Computed values

brookite (titanium dioxide) by HSE06 hybrid DFT => computed smallest direct gap 3.795 eV [lab value: band gap 3.2 eV (brookite, approximate)]
theta-Al2O3 (C2/m) by HSE06@PBE => computed smallest direct gap 6.893 eV [lab value: Al2O3 (α, R-3c): band gap 8.8 eV (direct)]
Sr2HfPbO6 (P2_1/c), (010)-oriented surface, 8.8 Å film by HISS => computed smallest direct gap 3.958 eV
Te2O3F2 (P-1) by HISS+SOC => computed smallest direct gap 5.456 eV
CoPSe (Pbca) by HSE12 => computed smallest direct gap 2.154 eV
Ga2GeTe (I-42d), (110)-oriented surface, 12.6 Å film by DFT-LDA => computed smallest direct gap 0.568 eV
Pb2HgS2I2 (C2/m), (010) surface, 8.9 Å film by HSE06 hybrid DFT => computed smallest direct gap 3.143 eV
HfZrTiS6 (Cm) by rVV10 => computed smallest direct gap 0.427 eV
Mg2Pb2SnS5 (R-3m), (11-20)-oriented surface, 5.9 Å film by HSE06 hybrid DFT => computed smallest direct gap 0.957 eV
Y2OS2 (P2_1/c), (001)-oriented surface, 10.1 Å film by HSE06 hybrid DFT => computed smallest direct gap 3.708 eV
ordered Cd0.8Zn0.2Te (I-4), (100)-oriented surface, 10.1 Å film by r2SCAN meta-GGA => computed smallest direct gap 1.471 eV [lab value: bulk Cd0.8Zn0.2Te (alloy, F-43m): band gap 1.57 eV (300 K, optical transmission cut-on)]
RhSbS3 (P2_1/m), nanosheet, 1 layer by HISS => computed smallest direct gap 1.591 eV
CsLiCdO2 (P-1), (010)-oriented surface, 16.9 Å film by BLYP+D3(BJ) => computed smallest direct gap 1.561 eV
Ba2AgSbO6 (I4/m) by DFT (PBEsol) => computed smallest direct gap 0.976 eV
Ga2Si2O7 (C2/m), (110)-oriented surface, 4.8 Å film by HISS => computed smallest direct gap 6.041 eV
TeO3 (R-3c), (10-10) surface, 4.3 Å film by HISS (remark: doubtful: the cells may differ in a second way, such as a distortion that only some of them made, so their differences needn't come from the stated change) => computed smallest direct gap 4.196 eV